DFT results

DFT (PBE) predicts that Na5MnO5 [C2/c] (spins alternating (001) planes) has a highest spin magnetic moment among all atomic sites of 1.565 μB.
In the lab, unstrained ZnFe2O4 (Fd-3m) shows an ordered moment of 4 μB (for Fe, 4.2 K). DFT (PBEsol) predicts that ZnFe2O4 (zinc iron oxide) [I41/amd] (fixed CdFe2O4 cell) has a highest spin magnetic moment among all atomic sites of 3.779 μB.
PBE+U gives Na6VMn2F18 [P-3m1] a highest spin magnetic moment among all atomic sites of 2.970 μB.
Measurements on MnPS3 (C2/m) find an ordered moment of 4.43 μB (monoclinic layered, antiferromagnetic, for Mn, neutron powder diffraction). rSCAN predicts that MnPS3 (manganese thiophosphate) [C2/m] has a highest spin magnetic moment among all atomic sites of 4.354 μB.